DFT results

As measured, TaN (ε, hexagonal, P-62m) has a density of 14.3 g/cm³. r2SCAN gives TaN [#221] a unit-cell parameter a of 4.230 Å, a crystallographic density Dx of 12.83 g/cc, a mean distance to the closest neighbouring atom of 2.115 Å and an avg. distance from Ta to its 4 NNs of 2.115 Å.

When Au5Sn (R32) is measured, a = 5.092, c = 14.333 Å (diffraction) and the density is 17.08 g/cm³ (ζ', hcp). r2SCAN gives Au5Sn [R32] a unit-cell parameter a of 5.114 Å, a c-axis lattice parameter of 14.62 Å, a crystallographic density Dx of 16.60 g/cc, a mean distance to the closest neighbouring atom of 2.928 Å and an avg. distance from Au to its 12 NNs of 2.963 Å.

HSE06 predicts that LaHS2 [#11] (-1% uniaxial strain along [100]) has a unit-cell parameter a of 5.498 Å, a b-axis length of 4.516 Å, a c-axis lattice parameter of 7.585 Å, a crystallographic density Dx of 3.795 g/cc, a mean distance to the closest neighbouring atom of 2.105 Å and a min. H–1NN distance of 1.341 Å.

r2SCAN predicts that NiAuIn [#74] (+2% uniaxial strain along [010]) has a unit-cell parameter a of 5.517 Å, a b-axis length of 6.773 Å, a c-axis lattice parameter of 5.915 Å, a crystallographic density Dx of 11.13 g/cc, a mean distance to the closest neighbouring atom of 2.637 Å and a min. Ni–1NN distance of 2.637 Å.